Computed values

- HfTeSe4, Y incorporated on the Hf sublattice in a sheet, 16.7% Y: r²SCAN+D3(BJ) calculated maximum bandgap in the neighbourhood of the Fermi energy 1.258 eV, calculated HOMO-LUMO energy gap ΔE_HL 0.000 eV
- Mg6TiO8 (magnesium titanium oxide) (space group Fm-3m, no. 225), Na incorporated on the Mg sublattice, 1 in 24: HSE06 hybrid DFT calculated maximum bandgap in the neighbourhood of the Fermi energy 5.036 eV, calculated HOMO-LUMO energy gap ΔE_HL 0.157 eV, M_tot per cell 1 μB, maximum spin magnetic moment on a single atom 0.130 μB
- In2SiO5 (space group P-1), neutral O vacancy (site 9 of 10), 32-atom cell: GW (G0W0 from r²SCAN) calculated maximum bandgap in the neighbourhood of the Fermi energy 3.909 eV, calculated HOMO-LUMO energy gap ΔE_HL 3.909 eV
- Bi3AsS6 (space group Cmc2_1, no. 36), Sb incorporated on the S sublattice (next to 1 As and 3 Bi), 1 in 24: HSE06 hybrid DFT calculated maximum bandgap in the neighbourhood of the Fermi energy 0.754 eV, calculated HOMO-LUMO energy gap ΔE_HL 0.754 eV, M_tot per cell 1 μB, maximum spin magnetic moment on a single atom 0.340 μB
- Cd2HgS2Se (space group Imm2, no. 44), Cl incorporated on the Se sublattice, 1 in 5: r²SCAN-L calculated maximum bandgap in the neighbourhood of the Fermi energy 0.624 eV, calculated HOMO-LUMO energy gap ΔE_HL 0.000 eV
- BaSnTi2O6 (barium tin titanium oxide) (space group P4mm, no. 99), N incorporated on the O sublattice (site 4 of 4), 1 in 24: HSE06 hybrid DFT calculated maximum bandgap in the neighbourhood of the Fermi energy 1.651 eV, calculated HOMO-LUMO energy gap ΔE_HL 0.000 eV
- Y6ScGaN8 (space group P2/m), neutral Y vacancy (site 3 of 4), 32-atom cell: HSE06 hybrid DFT (remark: doubtful: the moment doesn't fit the electron count, so bands are partly filled on this k-mesh) calculated maximum bandgap in the neighbourhood of the Fermi energy 1.049 eV, calculated HOMO-LUMO energy gap ΔE_HL 0.000 eV, M_tot per cell 2.003 μB, maximum spin magnetic moment on a single atom 0.382 μB
- Li2In2SiS6 (space group Cc, no. 9), neutral vacant S site (site 6 of 6), 44-atom cell: HSE06 hybrid DFT calculated maximum bandgap in the neighbourhood of the Fermi energy 2.916 eV, calculated HOMO-LUMO energy gap ΔE_HL 2.916 eV; vs measured: undoped Li2In2SiS6 (Cc): band gap = 3.61 eV
- In2Al3As4Sb (space group I-4m2): r²SCAN+D3(BJ) calculated maximum bandgap in the neighbourhood of the Fermi energy 1.113 eV, calculated HOMO-LUMO energy gap ΔE_HL 1.113 eV
- Cd5HgTe6 (cadmium mercury telluride) (space group P1, no. 1), Bi incorporated on the Te sublattice (site 3 of 3), 1 in 18: HSE06 hybrid DFT calculated maximum bandgap in the neighbourhood of the Fermi energy 0.839 eV, calculated HOMO-LUMO energy gap ΔE_HL 0.000 eV
- ScBi2InO6 (scandium bismuth indium oxide) (space group R3, no. 146), Sn incorporated on the Bi sublattice (site 2 of 2), 1 in 8: r2SCAN meta-GGA calculated maximum bandgap in the neighbourhood of the Fermi energy 1.324 eV, calculated HOMO-LUMO energy gap ΔE_HL 0.714 eV
- high-pressure delta-vanadium pentoxide: r²SCAN+SOC calculated maximum bandgap in the neighbourhood of the Fermi energy 1.635 eV, calculated HOMO-LUMO energy gap ΔE_HL 1.635 eV; vs measured: V2O5 (Pmmn): band gap = 2.3 eV
- Ag3TiF7 (silver titanium fluoride) (space group R3m, no. 160), Sb incorporated on the Ti sublattice, 1 in 4: optB88-vdW calculated maximum bandgap in the neighbourhood of the Fermi energy 0.887 eV, calculated HOMO-LUMO energy gap ΔE_HL 0.000 eV
- CuBS2 (space group I-42d), Zn substituting for Cu, 1 in 10: DFT-LDA calculated maximum bandgap in the neighbourhood of the Fermi energy 1.562 eV, calculated HOMO-LUMO energy gap ΔE_HL 0.000 eV; vs measured: CuBS2 (I-42d): optical gap = 3.61 eV (at an unstated temperature, by diffuse reflectance, on a powder)
- barium magnesium fluoride (BaMgF4) (space group Cmcm, no. 63), Cu incorporated on the Mg sublattice, 1 in 4: DFT (PBEsol) (remark: doubtful) calculated maximum bandgap in the neighbourhood of the Fermi energy 3.879 eV; vs measured: undoped BaMgF4 (Cmc21): optical gap = 9.5 eV (absorption onset from transmission and excitation spectra)
- 2H-ScCuO2 (space group P6_3/mmc, no. 194), vanadium incorporated on the Cu sublattice, 12.5% V: HSEsol (remark: doubtful) calculated maximum bandgap in the neighbourhood of the Fermi energy 0.894 eV; vs measured: undoped ScCuO2 (phase not stated): optical gap = 3.3 eV